Calculated properties

the ruthenium cobalt silicide RuCo4Si10 in Immm (-0.75% isotropic strain within the (001) plane) was studied in DFT-LDA, where its mean density of states in a window of roughly ±0.4 eV centred on E_F equals 0.423 states/eV per atom.
SnSeS in P-3m1 was studied in rev-vdW-DF2, where its mean density of states in a window of roughly ±0.4 eV centred on E_F equals 0.428 states/eV per atom.
Within optB88-vdW, Mo3ReS8 in Pmm2 (+0.5% uniaxial strain along [010]) is found to have a mean density of states in a window of roughly ±0.4 eV centred on E_F of 0.242 states/eV per atom.
Within DFT-LDA, Ti2SSe3 in P3m1 is found to have a mean density of states in a window of roughly ±0.4 eV centred on E_F of 0.322 states/eV per atom.
Within GGA-PBEsol, the copper zinc oxide CuZn5O6 in P3m1 (remark: doubtful) is found to have a mean density of states in a window of roughly ±0.4 eV centred on E_F of 0.244 states/eV per atom and a spin polarization near the Fermi level of -23.48 %.
Nb4Hf4CN7 in Amm2 (5 GPa) was studied in GGA-PBE (remark: doubtful), where its mean density of states in a window of roughly ±0.4 eV centred on E_F equals 0.369 states/eV per atom.
the ruthenium molybdenum silicide RuMo3Si8 in Cmmm (-1% axial strain in the [010] direction) was studied in GGA-PBE, where its mean density of states in a window of roughly ±0.4 eV centred on E_F equals 0.323 states/eV per atom.
intermetallic La3Co2 in R-3 was studied in SCAN, where its mean density of states in a window of roughly ±0.4 eV centred on E_F equals 0.993 states/eV per atom.
beta-Fe2PO5 in I4_1/amd (5 GPa) was studied in r²SCAN, where its mean density of states in a window of roughly ±0.4 eV centred on E_F equals 0.138 states/eV per atom and its largest local spin magnetic moment μ_spin equals 3.889 Bohr magnetons. Measurements on Fe2PO5 (Pnma) at ambient pressure find an ordered moment of 4.22 μB (for Fe, the larger of two iron sites, at 12.1 K).
Within DFT-LDA, the lithium cobalt nickel oxide Li3Co2NiO6 in C2/m ((001) plane strained biaxially by +1.6%, remaining dimensions unchanged) is found to have a mean density of states in a window of roughly ±0.4 eV centred on E_F of 0.482 states/eV per atom, a spin polarization near the Fermi level of 32.39 % and a largest local spin magnetic moment μ_spin of 0.834 Bohr magnetons.
HfNb3O8 in Immm (-1.6% biaxial strain in the (001) plane) was studied in GGA-PBEsol, where its mean density of states in a window of roughly ±0.4 eV centred on E_F equals 0.488 states/eV per atom, its E(ε) − E(0) equals 10.81 meV per atom and its average in-plane normal stress (+ tensile, − compressive) equals -9.449 GPa.
Within r²SCAN, the molybdenum tungsten nitride MoWN2 in P3m1 (+1% isotropic strain within the (10-10) plane) is found to have a mean density of states in a window of roughly ±0.4 eV centred on E_F of 0.456 states/eV per atom.
Within GGA-PBE, Si8C7Ge in Pm (+0.75% axial strain in the [001] direction) is found to have a mean density of states in a window of roughly ±0.4 eV centred on E_F of 0.083 states/eV per atom, an E(ε) − E(0) of 0.628 meV per atom and an axial stress under uniaxial loading (tensile positive) of 2.358 GPa.
intermetallic Fe7Co4Mn3 in P4/mmm was studied in GGA-PBEsol, where its mean density of states in a window of roughly ±0.4 eV centred on E_F equals 1.052 states/eV per atom, its spin polarization near the Fermi level equals 4.74 % and its largest local spin magnetic moment μ_spin equals 2.771 Bohr magnetons.
rock-salt cadmium selenide (starting from the halite prototype) was studied in PBE+D3(BJ) (remark: doubtful), where its mean density of states in a window of roughly ±0.4 eV centred on E_F equals 0.164 states/eV per atom.
Within r2SCAN+D3(BJ)-ATM, the titanium carbide Ti8C5 in R-3m is found to have a mean density of states in a window of roughly ±0.4 eV centred on E_F of 0.469 states/eV per atom.
Within GGA-PBEsol, the cadmium chromium telluride CdCr2Te4 in Fd-3m is found to have a mean density of states in a window of roughly ±0.4 eV centred on E_F of 0.195 states/eV per atom, a spin polarization near the Fermi level of 54.42 %, a Voigt–Reuss–Hill shear modulus of 19.92 GPa, a Hill-averaged Young's modulus of 53.55 GPa, an elastic tensor component C11 of 77.58 GPa and an elastic tensor component C12 of 47.18 GPa.
the tantalum vanadium silicide TaVSi4 in P2 (+1% isotropic strain within the (001) plane) was studied in r²SCAN, where its mean density of states in a window of roughly ±0.4 eV centred on E_F equals 0.366 states/eV per atom.
Within revPBE, the zirconium chromium antimonide Zr10CrSb5 in I422 (+1% axial strain in the [110] direction) is found to have a mean density of states in a window of roughly ±0.4 eV centred on E_F of 0.879 states/eV per atom, an E(ε) − E(0) of 1.254 meV per atom and an axial stress under uniaxial loading (tensile positive) of 1.789 GPa.
Within GGA-PBE, the zirconium titanium nitride ZrTi3N4 in Cmmm (+3% [100] uniaxial strain, lateral dimensions fixed) is found to have a mean density of states in a window of roughly ±0.4 eV centred on E_F of 0.425 states/eV per atom, an E(ε) − E(0) of 12.72 meV per atom and an axial stress under uniaxial loading (tensile positive) of 12.84 GPa.
Ge3Si5C5Sn3 in R3m (+4.5% biaxial strain in the (0001) plane) was studied in GGA-PBEsol, where its mean density of states in a window of roughly ±0.4 eV centred on E_F equals 0.095 states/eV per atom.
Within GGA-PBE, the titanium cobalt platinum silicide Ti2CoPtSi2 in P2_1/m (+1.2% axial strain in the [100] direction) is found to have a mean density of states in a window of roughly ±0.4 eV centred on E_F of 0.646 states/eV per atom.
intermetallic Cu2Cd5 in P6_3/mmc (+0.75% axial strain in the [0001] direction) was studied in GGA-PBE, where its mean density of states in a window of roughly ±0.4 eV centred on E_F equals 0.259 states/eV per atom.
Within GGA-PBE, ZrPdNi2Si4 in Pm (+4.5% biaxial strain in the (001) plane, other dimensions held) is found to have a mean density of states in a window of roughly ±0.4 eV centred on E_F of 0.464 states/eV per atom.
Within r²SCAN, the titanium niobium vanadium nitride Ti3Nb2VN6 in Amm2 (+3% isotropic strain within the (001) plane) is found to have a mean density of states in a window of roughly ±0.4 eV centred on E_F of 0.462 states/eV per atom, an E(ε) − E(0) of 33.93 meV per atom and an average in-plane normal stress (+ tensile, − compressive) of 17.86 GPa.
GeSi5C5Sn in P3m1 ((0001) plane strained biaxially by +1%, remaining dimensions unchanged) was studied in GGA-PBE, where its mean density of states in a window of roughly ±0.4 eV centred on E_F equals 0.116 states/eV per atom, its E(ε) − E(0) equals 2.588 meV per atom and its average in-plane normal stress (+ tensile, − compressive) equals 3.167 GPa.
WPdSi in Pnma was studied in r²SCAN, where its mean density of states in a window of roughly ±0.4 eV centred on E_F equals 0.473 states/eV per atom.
Within revPBE+D3(BJ), the silver copper oxide AgCu3O8 in Amm2 is found to have a mean density of states in a window of roughly ±0.4 eV centred on E_F of 0.580 states/eV per atom.
Within LAK, B2NP in P3m1 is found to have a mean density of states in a window of roughly ±0.4 eV centred on E_F of 0.021 states/eV per atom.
intermetallic Fe2Mo in P6_3/mmc was studied in GGA-PBEsol (remark: doubtful), where its mean density of states in a window of roughly ±0.4 eV centred on E_F equals 1.207 states/eV per atom, its spin polarization near the Fermi level equals 10.07 % and its largest local spin magnetic moment μ_spin equals 1.151 Bohr magnetons.
Within PBE+rVV10L, the vanadium niobium oxide VNbO4 in I-4m2 (NM calculation) is found to have a mean density of states in a window of roughly ±0.4 eV centred on E_F of 0.466 states/eV per atom.
antiperovskite Mn3ZnC in Pm-3m (spins ferromagnetic) was studied in PW91, where its mean density of states in a window of roughly ±0.4 eV centred on E_F equals 0.774 states/eV per atom, its spin polarization near the Fermi level equals -34.51 % and its largest local spin magnetic moment μ_spin equals 2.319 Bohr magnetons. When Mn3ZnC (cubic, Pm-3m) is measured, the ordered moment is 1.6 μB (for Mn, ferromagnetic cubic phase, between 233 K and 380 K).